Computed values

When WMo3S8 (P-6m2) (+3.38% shear strain between [1-100] and [0001]) is calculated with LDA (VWN), the theoretical minimum direct band gap is 1.512 eV.

When Cu1 La1 O3 (R-3c, No. 167) (+1.2% uniaxial strain along [0001]) is calculated with r2SCAN meta-GGA, the density of electronic states g(E) within roughly 0.2 eV on either side of the Fermi level is 0.258 states/eV per atom, the E_strain is 1.092 meV/atom and the tension-positive uniaxial stress is 2.549 GPa.

We ran r2SCAN meta-GGA on Pt5Pd (Cmmm) (+4.5% shear strain between [001] and [100]) and found that its lowest zone-center optical phonon frequency (negative if imaginary) is 99.42 1/cm.

We ran PET-OMat-S (machine-learned potential) on Ta3VN2 (P3m1) and found that its single-crystal elastic constant C44 is 77.30 GPa, its Poisson's ratio (Voigt–Reuss–Hill average) is 0.345, its aggregate compressional wave velocity V_P is 5.192 km/s, its speed of sound (shear waves, polycrystal) is 2.528 km/s and its Debye temperature from elastic constants is 361.1 K.

We ran DFT-LDA on Heusler TiCo2Ge (-1% biaxial strain in the (110) plane) and found that its density of electronic states g(E) within roughly 0.2 eV on either side of the Fermi level is 0.934 states/eV per atom, its average v_F is 1.834 10⁵ m/s, its near-E_F spin polarization is -17.52 % and its largest single-site spin moment (m_max) is 0.667 μB.

When Ca3 O6 Se1 (R-3, No. 148) is calculated with PBE0, the theoretical energy gap is 5.91 eV.

We ran DFT (PBEsol) on In2 Pd1 Pt1 (Fm-3m, No. 225) (on the lattice of PdNiIn2) and found that its lowest zone-center optical phonon frequency (negative if imaginary) is 108.8 1/cm.

When Cd2 O1 S1 (P3m1, No. 156) (at 2 GPa) is calculated with PBEsol+D3(BJ), the volume is 19.0 A^3/atom.

We ran rev-vdW-DF2 on Br6 Rb2 Zr1 (Fm-3m, No. 225) and found that its volume is 33.7 A^3/atom.

When Cl6 Cs1 Na2 Y1 (R3, No. 146) is calculated with SOGGA11-X, the theoretical energy gap is 8.18 eV.

We ran DFT (PBEsol) on N1 O1 Y2 (R-3m, No. 166) and found that its volume is 13.9 A^3/atom.

When ReFeCo (P3m1) is calculated with r2SCAN meta-GGA (remark: doubtful), the heat of formation is 0.19 eV per atom.

When Pt4 Ti3 (I4/mmm, No. 139) (+1.6% uniaxial strain along [100]) is calculated with BEEF-vdW, the volume is 16.3 A^3/atom.

When Mo1 N5 Ta2 W2 (P3m1, No. 156) is calculated with DFT (PBEsol), the K_0 is 378 GPa.

We ran r2SCAN+SOC on full-Heusler TiPd2Sn and found that its heat of formation is -0.61 eV per atom.

When Ag1 C8 Cu1 N8 Ni2 (Amm2, No. 38) is calculated with PET-OMat-S+D3(BJ) (machine-learned potential), the heat of formation is 0.45 eV per atom.

When CuAu-ordered GaAlN2 (P-4m2, No. 115) (+1.12% shear strain between [100] and [001]) is calculated with r2SCAN meta-GGA, the theoretical energy gap is 3.35 eV.

When In1 Li1 S2 (R-3m, No. 166) is calculated with r2SCAN meta-GGA, the volume is 18.7 A^3/atom. As measured, In1 Li1 S2 (Pna21) has a volume of 22.43 Å³/atom (diffraction).

When Au1 C2 N3 (Cmcm, No. 63) (+1.2% biaxial strain in the (001) plane) is calculated with evGW@r2SCAN, the theoretical minimum direct band gap is 5.020 eV.

When Pt3 S4 Se4 (R3, No. 146) is calculated with r2SCAN meta-GGA, the density of electronic states g(E) within roughly 0.4 eV on either side of the Fermi level is 0.494 states/eV per atom and the max. Γ phonon freq. (computed cell) is 346.4 1/cm.

We ran SCAN+rVV10 on Al2 Cu1 Ir1 W2 (F222, No. 22) and found that its density of electronic states g(E) within roughly 0.2 eV on either side of the Fermi level is 0.364 states/eV per atom.

When Co1 La2 Sn1 (R3m, No. 160) (+1.6% biaxial strain in the (11-20) plane) is calculated with r2SCAN meta-GGA, the unit cell dimension a is 4.659 angstrom, the c lattice constant is 16.85 angstrom, the ρ_calc is 7.272 g/cc, the mean NN distance is 2.881 angstrom, the min. La–1NN distance is 3.020 angstrom and the d_max from La to its first coordination shell is 3.825 angstrom.

We ran r2SCAN+rVV10 on Ca3In2Al (Cmmm) (on the lattice of Ca3In2Sn) and found that its theoretical energy gap is 0.00 eV.

We ran HSE06 hybrid DFT on Cd5 S4 Se1 (R3m, No. 160) (at 8 GPa) (remark: without LO-TO splitting) and found that its highest Γ-point phonon frequency is 339 1/cm.

When In1 Mg3 Ni2 Rh2 (Fmmm, No. 69) (+3% biaxial strain in the (100) plane) is calculated with optB88-vdW, the volume is 15.6 A^3/atom.

We ran DFT (PBEsol) on AuCuSb (F-43m) and found that its lowest zone-center optical phonon frequency (negative if imaginary) is 98.58 1/cm.

We ran rVV10 on 1T-HfSe2 (-3.6% biaxial strain in the (0001) plane) and found that its lowest zone-center optical phonon frequency (negative if imaginary) is 92.01 1/cm.

We ran HSE06 hybrid DFT on Bi2Ge2O7 (C2/m) and found that its conduction-band effective mass is 0.55 m_e.

When C1 Ge5 Si2 (Cmm2, No. 35) (at 8 GPa) is calculated with r2SCAN meta-GGA, the volume is 17.5 A^3/atom.

We ran HSE06 hybrid DFT on SiGe (R-3m) (+1.5% biaxial strain in the (0001) plane, other dimensions held) and found that its theoretical minimum direct band gap is 1.033 eV.

When Cu1 F1 Mg1 Te1 (P4/nmm, No. 129) is calculated with HSE06 hybrid DFT, the volume is 16.8 A^3/atom.

When Br1 Ca3 Cl5 (Amm2, No. 38) is calculated with r2SCAN meta-GGA, the heat of formation is -2.62 eV per atom.